Simulation summary

TiO2(B) by r²SCAN => V/N 12.0 Å³/atom [expt.: TiO2 (P42/mnm): volume 10.39 Å³/atom (diffraction)]
Ruddlesden–Popper Ti2Sr3O7, biaxially strained by +1.5% in the (100) plane by HSE => V/N 13.1 Å³/atom [expt.: unstrained Ti2Sr3O7 (I4/mmm): volume 12.92 Å³/atom (diffraction)]
monoclinic Mo2VZrN4 in P2/m, P2/m atomic arrangement with 22% mixed pairs by r²SCAN => V/N 10.2 Å³/atom
Zr4AlSiC2 in P-6m2 by WC => V/N 16.4 Å³/atom
trigonal CdCuLaAs2 in P3m1 by PET-OMAD-S (machine-learned potential) => V/N 22.5 Å³/atom
trigonal GeIn4STe6 in P-3m1 by rev-vdW-DF2 => V/N 29.3 Å³/atom
orthorhombic SnAu5As2 in Immm by HSE => V/N 19.9 Å³/atom
trigonal Ta2Na2Se3S in P3m1, biaxially strained by -2% in the (0001) plane by HSE => V/N 18.8 Å³/atom
cubic Pt3Co in Pm-3m, -1.5% axial strain in the [110] direction by r²SCAN => V/N 14.4 Å³/atom [expt.: unstrained Pt3Co (Pm-3m): volume 14.06 Å³/atom (diffraction)]
CoIn2 in Fddd, -0.75% uniaxial strain along [001] by HSE => V/N 17.8 Å³/atom [expt.: unstrained CoIn2 (Fddd): volume 18.46 Å³/atom (diffraction)]
tetragonal SnSe in I4/mmm by r²SCAN => V/N 29.5 Å³/atom [expt.: SnSe (Fm-3m): volume 27.27 Å³/atom (diffraction)]
D03 GaFe3 by GGA-PBEsol => V/N 11.4 Å³/atom [expt.: GaFe3 (Pm-3m): volume 12.45 Å³/atom (diffraction)]